DFT results

Task: estimate the LAK result for zinc arsenide (Zn3As2) (space group No. 224).
Answer: calculated band gap 0.00 eV
Experimentally, Zn3As2 (α) has a band gap of 0.93 eV (298 K).

Task: estimate the DFT (LDA) result for intermetallic Ag5CuSn6 (space group No. 164) (-1.5% biaxial strain in the (0001) plane).
Answer: density of states within about 0.4 eV of the Fermi level 0.334 states/eV per atom and mean in-plane stress, positive in tension -2.422 GPa

Task: estimate the DFT-PBEsol result for Sr2NCl (space group No. 166) (-4.5% biaxial strain in the (0001) plane).
Answer: lowest optical phonon at the zone centre (negative if imaginary) 114.4 cm⁻¹

Q: What does DFT-r2SCAN give for Ti2TaNbAl12 (space group Pmmm) (+2% uniaxial strain along [100], other dimensions held)?
A: The mean distance to the nearest neighbour is 2.730 Å, the shortest distance from Al to its first shell of neighbours is 2.728 Å and the longest distance from Al to its first shell of neighbours is 2.908 Å.

Q: What does GFN1-xTB (tight binding) give for a freestanding sheet of BN (+2% biaxial strain in its plane) (remark: without LO-TO splitting)?
A: The top optical phonon is 1139 cm⁻¹.

Task: estimate the PBE+D3(BJ) result for hafnium tin sulfide (HfSn2S6) (space group No. 12).
Answer: lattice constant a 13.16 Å, lattice constant b 3.640 Å, lattice constant c 8.687 Å, density 5.008 g/cm³, mean distance to the nearest neighbour 2.559 Å and β of the conventional cell 104.2 °

Q: What does PBE+D3(BJ) give for CuGaCl4 (space group P2/m) (remark: doubtful)?
A: The hole mass (harmonic mean over directions) is 4.772 m_e.

Q: What does PET-MAD-S 1.6 (machine-learned potential) give for Na6SnWO8 (space group P2) (+1.2% biaxial strain in the (001) plane)?
A: The volume is 12.3 Å³ per atom.

Task: estimate the DFT-PBE result for Ge7Si3 (space group R3m).
Answer: hole mass (harmonic mean over directions) 0.078 m_e

Task: estimate the DFT-PBEsol result for K2MgH4 (space group I4/mmm) (+2.4% biaxial strain in the (001) plane).
Answer: volume 15.8 Å³ per atom
Measurements on unstrained K2MgH4 (I4/mmm) find a volume of 15.82 Å³/atom (diffraction).

Q: What does DFT-PBEsol give for a freestanding sheet of zirconium telluride (ZrTe2)?
A: The work function is 4.90 eV.

Q: What does DFT-PBEsol give for SiO2 (space group No. 5) (-3% uniaxial strain along [010], other dimensions held)?
A: The calculated smallest direct gap is 5.846 eV.
Experiment gives unstrained SiO2 (P42/mnm) an optical gap of 8.75 eV (single crystal, 290 K, optical absorption threshold).

Q: What does PBE+D3(BJ) give for titanium molybdenum sulfide (Ti3MoS8) (space group No. 187) (+2.4% uniaxial strain along [11-20])?
A: The energy relative to the unstrained cell is 4.439 meV/atom and the uniaxial stress, positive in tension is 3.352 GPa.

Q: What does HSE06@PBE give for a freestanding sheet of molybdenum selenide (MoSe2)?
A: The ionization potential is 5.39 eV.

Q: What does DFT-r2SCAN give for ruthenium cobalt silicide (RuCoSi4) (space group No. 166) (at 1.5 GPa)?
A: The volume is 13.6 Å³ per atom.

Task: estimate the DFT-r2SCAN result for ordered Si2.5Ge0.5C2 (space group No. 44).
Answer: lattice constant a 3.159 Å, lattice constant b 16.44 Å, lattice constant c 4.592 Å, density 3.637 g/cm³, mean distance to the nearest neighbour 1.943 Å and shortest distance from Ge to its first shell of neighbours 2.271 Å

Q: What does DFT-PBE give for tin cadmium sulfide (Sn2CdS3) (space group No. 164)?
A: The elastic constant C33 is 85.41 GPa and the elastic constant C44 is 24.83 GPa.

Q: What does WC give for intermetallic Pd2Co7Sn3 (space group No. 156) (remark: doubtful: it includes the strain energy of another functional's geometry)?
A: The energy of formation is 0.06 eV per atom.

Q: What does Stillinger-Weber (force field) give for ordered ZnS0.5Se0.5 (space group No. 186) (+2% biaxial strain in the (0001) plane)?
A: The lowest optical phonon at the zone centre (negative if imaginary) is 60.67 cm⁻¹.

Q: What does DFT-PBEsol give for intermetallic Mn2FeNi (space group No. 99) (remark: doubtful)?
A: The lattice constant a is 2.449 Å, the lattice constant c is 7.004 Å, the density is 8.871 g/cm³, the mean distance to the nearest neighbour is 2.441 Å, the shortest distance from Fe to its first shell of neighbours is 2.444 Å and the longest distance from Fe to its first shell of neighbours is 2.485 Å.

Q: What does DFT-PBE give for beta-Si3N4 (space group P63/m) (at 9 GPa)?
A: The mean electronic relative permittivity is 4.206.
Experimentally, Si3N4 (P63/m) at ambient pressure has an electronic permittivity of 4.

Task: estimate the PET-OMat-S (machine-learned potential) result for niobium iron sulfide (Nb4FeS8) (space group No. 216) (remark: without LO-TO splitting).
Answer: top optical phonon 404 cm⁻¹

Q: What does optB88-vdW give for intermetallic Ta2Mo (space group No. 164)?
A: The density of states within about 0.2 eV of the Fermi level is 0.924 states/eV per atom and the mean Fermi velocity is 4.678 10⁵ m/s.

Q: What does r2SCANh give for titanium platinum nickel germanide (Ti2PtNiGe2) (space group No. 115)?
A: The calculated smallest direct gap is 1.194 eV.

Task: estimate the DFT-PBEsol result for ordered Zr0.5Ti0.5N (space group No. 123) (-2.4% biaxial strain in the (001) plane).
Answer: lowest optical phonon at the zone centre (negative if imaginary) 234.3 cm⁻¹

Q: What does DFT-r2SCAN give for NbRuIrCo (space group Pmmm)?
A: The density of states within about 0.2 eV of the Fermi level is 0.797 states/eV per atom and the mean Fermi velocity is 4.168 10⁵ m/s.

Task: estimate the PET-OMat-S (machine-learned potential) result for intermetallic MgLiSn (space group No. 216) (remark: without LO-TO splitting).
Answer: top optical phonon 374 cm⁻¹

Task: estimate the DFT-PBE result for chromium manganese oxide (CrMnO4) (space group No. 65).
Answer: net moment 0.16 μB per atom
Experimentally, Mn0.5Cr0.5O2 (alloy, orthorhombically distorted rutile, CaCl2 type, Pnnm) has a saturation moment per atom of 0.107 μB.

Q: What does DFT (LDA) give for ordered In0.875Ga0.125As (space group No. 6)?
A: The lattice constant a is 7.332 Å, the lattice constant b is 4.230 Å, the lattice constant c is 14.04 Å, the density is 5.704 g/cm³, the mean distance to the nearest neighbour is 2.566 Å and the β of the conventional cell is 100.0 °.

Task: estimate the DFT (LDA) result for titanium gallium tin germanide (Ti2Ga2SnGe) (space group No. 99) (+1% uniaxial strain along [110], other dimensions held).
Answer: calculated band gap 0.00 eV

Q: What does LAK give for In4O4TeSe (space group No. 65)?
A: The density of states within about 0.2 eV of the Fermi level is 0.194 states/eV per atom.

Task: estimate the PET-OMat-S (machine-learned potential) result for niobium molybdenum nitride (NbMo7N8) (space group No. 156) (remark: without LO-TO splitting).
Answer: top optical phonon 604 cm⁻¹